Within r2SCAN meta-GGA, the (010) surface of CoPdNi3 (Cm) (7.6 Å film) is found to have a specific surface energy of 2.13 J/m². Within PET-OMAD-S (machine-learned potential), the (010) Ti3B4 surface (Immm, No. 71) (8.1 Å film) is found to have a specific surface energy of 3.63 J/m². Within r2SCAN meta-GGA, the (010) ZnMoO4 surface (P2_1/c, No. 14) (10.2 Å film) is found to have an EA of 3.91 eV. Within HSE03, the (100) GaTaO4 surface (C2/m, No. 12) (12.0 Å film) is found to have a calculated Eg^dir of 3.195 eV. The (010) surface of NbW3Mo6 (P21/m) (6.7 Å film) was studied in GGA-PBEsol, where its E_vac − EF equals 4.80 eV. CoSn2 (I4/mcm, No. 140) was studied in GAM, where its density of states N(E) averaged over approximately EF ± 0.2 eV equals 0.516 states/eV per atom. the (110) PtAu3 surface (Pmmm, No. 47) (9.3 Å film) was studied in HSE06 hybrid DFT, where its E_vac − EF equals 5.36 eV. The (101) surface of Hf5NbFe4 (P4/mmm) (6.1 Å film) was studied in GGA-PBEsol, where its specific surface energy equals 2.73 J/m². Within r2SCAN meta-GGA, a neutral S monovacancy (site 1 of 7) in MgCd2Zn4S7 (Cm, No. 8) (28-atom cell, from the pure elements) is found to have a ΔEf of 4.23 eV. Be7FeCu8 (I4/mmm, No. 139) (close pair) was studied in HSE06 hybrid DFT, where its density of states N(E) averaged over approximately EF ± 0.4 eV equals 0.241 states/eV per atom, its spin polarization near EF equals -14.93 %, its M_tot per cell equals 6.139 μ_B and its maximum local spin moment equals 3.160 μ_B. the (100) Zn2SnSiAs4 surface (I-42m, No. 121) (5.7 Å film) was studied in r2SCAN meta-GGA, where its specific surface energy equals 0.77 J/m². Within GGA-PBEsol, neutral antisite P on the Ga sublattice (site 2 of 3) in InGa3PAs3 (R3m, No. 160) (32-atom cell, from the pure elements) is found to have a ΔEf of 2.13 eV. Mo2CrS2Se4 (P3m1, No. 156) was studied in r²SCAN+rVV10, where its a-axis length equals 6.569 Å and its unit-cell parameter c equals 19.56 Å. Within r²SCAN+rVV10, FeIr6Pt (P4/mmm, No. 123) is found to have a density of states N(E) averaged over approximately EF ± 0.4 eV of 1.014 states/eV per atom, a spin polarization near EF of 15.17 % and a maximum local spin moment of 3.192 μ_B. Lu incorporated on the Pd sublattice in TaPd (P4/nmm, No. 129) (1 in 16) was studied in optB88-vdW (remark: doubtful: it includes the strain energy of another functional's geometry), where its energy of substitution equals 1.69 eV. Within MS0, PbSbO2I (Cmcm, No. 63) is found to have a mean atomic volume of 22.3 A^3/atom. Within HSE06 hybrid DFT, the (11-20) CaAg2S2 surface (P-3m1, No. 164) (6.2 Å film) is found to have a mean distance to the closest neighbouring atom of 2.592 Å, a height difference between the highest and lowest nuclei in the film of 4.354 Å and a min. internuclear distance of 2.538 Å. Within HSE06 hybrid DFT, Br incorporated on the C sublattice in AgNCO (P2_1/m, No. 11) (1 in 8) is found to have a calculated widest DOS gap near the Fermi level EF of 2.218 eV, a calculated gap between the highest occupied and lowest unoccupied levels of 1.363 eV, a M_tot per cell of 1 μ_B and a maximum local spin moment of 0.379 μ_B. Within DFT-LDA, the (010) Pt3S2Se2Te2 surface (Cm, No. 8) (7.7 Å film) is found to have an E_vac − EF of 5.35 eV. RbLiTe (P4/nmm, No. 129) was studied in optB88-vdW, where its electron band mass equals 0.21 m_e. the (010) Ca3Pd2Sn3 surface (C2/m, No. 12) (9.2 Å film) was studied in PET-OMAD-S (machine-learned potential) (remark: doubtful: the cells may differ in a second way, such as a distortion that only some of them made, so their differences needn't come from the stated change), where its specific surface energy equals 0.85 J/m². B incorporated on the Si sublattice (site 2 of 4) in WSi4C5 (P3m1, No. 156) (1 in 16) was studied in SevenNet-l3i5 (machine-learned potential), where its energy of substitution equals 1.40 eV. Sn incorporated on the Hf sublattice (12-fold site) in a sheet of HfSTe (1 in 12) was studied in GAM, where its E_vac − EF equals 4.88 eV. Mo substituting for Bi in Ta3Bi2S6 (P63/mcm) (1 in 8) was studied in TM, where its density of states N(E) averaged over approximately EF ± 0.4 eV equals 0.386 states/eV per atom, its spin polarization near EF equals 5.77 %, its M_tot per cell equals 2.88 μ_B and its maximum local spin moment equals 2.937 μ_B. N incorporated on the O sublattice in CsCoC4O4 (I-4, No. 82) (1 in 16) was studied in GGA-PBEsol, where its calculated widest DOS gap near the Fermi level EF equals 2.777 eV and its calculated gap between the highest occupied and lowest unoccupied levels equals 0.592 eV. In6GaN7 (R-3, No. 148) was studied in GGA-PBEsol, where its VRH shear modulus G equals 107.0 GPa, its Hill Young's modulus EH equals 268.3 GPa, its C11 equals 339.3 GPa, its C12 equals 111.1 GPa, its C13 equals 95.05 GPa and its C33 equals 355.4 GPa. Within optB86b-vdW, a neutral Te monovacancy in Ti3Te2 (I4/mmm, No. 139) (45-atom cell, Ti-rich) (remark: doubtful: it includes the strain energy of another functional's geometry) is found to have a ΔEf of 1.16 eV. Within DFT-LDA, ZrTi4Ir (C2/m, No. 12) (remark: doubtful: it includes the strain energy of another functional's geometry) is found to have a ΔHf of -0.35 eV per atom. The (100) surface of In2GaAs2Sb (I-4m2) (6.4 Å film) was studied in HSEsol, where its calculated band gap equals 0.52 eV. TaRhCu2 (I-4m2) was studied in r2SCAN meta-GGA, where its density of states N(E) averaged over approximately EF ± 0.4 eV equals 0.557 states/eV per atom. In experiments on Sr2CeIrO6 (P21/c), the volume is 14.07 Å³/atom (diffraction). Sr2CeIrO6 (P2_1/c, No. 14) was studied in GGA-PBEsol, where its mean atomic volume equals 13.9 A^3/atom. Rh incorporated on the Si sublattice in InSiTe3 (P-31m, No. 162) (1 in 6) was studied in GGA-PBEsol (remark: doubtful), where its M_tot per cell equals 0.000 μ_B and its maximum local spin moment equals 0.000 μ_B.